{"formula": "double perovskite UNiSr₂O₆", "case": "(010) surface plane", "xc": "HSE06, as a correction to r2SCAN+U+rVV10", "remark": "about 1.9 eV less on a face of like energy", "ionisation energy by HSE06 [eV]": 6.64, "electron affinity by HSE06 at the most stable face [eV]": 3.42}
{"formula": "α-quartz SiO2", "sg": "P3221", "case": "F on O's site", "xc": "the study of a defect (r2SCAN, against HSE06's band edges)", "defect's formation energy in mid-gap, under the growth that favours it [eV]": 1.06}
{"formula": "V4C3H", "sg": "R-3m", "xc": "DFT (r2SCAN)", "bulk modulus [GPa]": 274}
{"formula": "BiSb₃Te₆", "sg": "Cm", "experiment": "BiSb3Te6 (alloy, R-3m): shear modulus = 20 GPa (ultrasonic pulse-echo); Bi0.5Sb1.5Te3 (alloy, R-3m): Young's modulus = 44 GPa (polycrystal, zone melted, normal to growth direction, PEM)", "xc": "r2SCAN+rVV10", "shear modulus [GPa]": 19, "Young's modulus [GPa]": 48}
{"formula": "C₂H₂N₆", "sg": "P2₁/c", "xc": "r2SCAN+rVV10", "bulk modulus [GPa]": 11}
{"formula": "InZr₄Ge₇", "sg": "I-4m2", "xc": "DFT (r2SCAN)", "density [g/cm³]": 7.32, "energy above competing phases [meV/atom]": 21, "cohesive energy [eV/atom]": 4.95, "states at Fermi level [per eV per atom]": 0.23}
{"formula": "Cu7Cd4Ge", "sg": "P-1", "xc": "DFT (r2SCAN)", "bulk modulus [GPa]": 108}
{"formula": "CaGa2O4", "sg": "Pna21", "xc": "DFT (r2SCAN)", "net moment [μB/atom]": 0.0}
{"formula": "GaTiSi", "sg": "Cmcm", "xc": "DFT (r2SCAN)", "energy of formation [eV/atom]": -0.5}
{"formula": "MgHfF6", "sg": "Fm-3m", "xc": "a hybrid's calculation of manganese's light (HSE06 ΔSCF on r2SCAN+U's structure, scaled to measurement)", "energy of Mn²⁺'s emission [eV]": 2.197}
{"formula": "ZnNi₂Ba₄", "sg": "P-3m1", "xc": "DFT (PBEsol)", "volume [Å³/atom]": 36}
{"formula": "ZnBaGeSe₄", "sg": "Ama2", "xc": "DFT (r2SCAN)", "bulk modulus [GPa]": 29}
{"formula": "Sb2Te3", "sg": "C2/m", "xc": "G0W0 from r2SCAN (with r2SCAN's spin-orbit coupling added)", "computed least direct gap by G0W0 with spin-orbit coupling [eV]": 0.57, "computed excess of the least direct gap over the band gap by G0W0 with spin-orbit coupling [eV]": 0.07}
{"formula": "CaPb", "sg": "P4/mmm", "case": "no spin", "xc": "r2SCAN+rVV10", "volume [Å³/atom]": 29}
{"formula": "Pb₃P₂O₈", "sg": "C2/c", "xc": "DD-RSH-CAM", "computed band gap by DD-RSH-CAM [eV]": 5.92}
{"formula": "ScCo", "sg": "Pm-3m", "case": "(211) surface", "xc": "DFT (r2SCAN)", "surface energy [J/m2]": 2.1}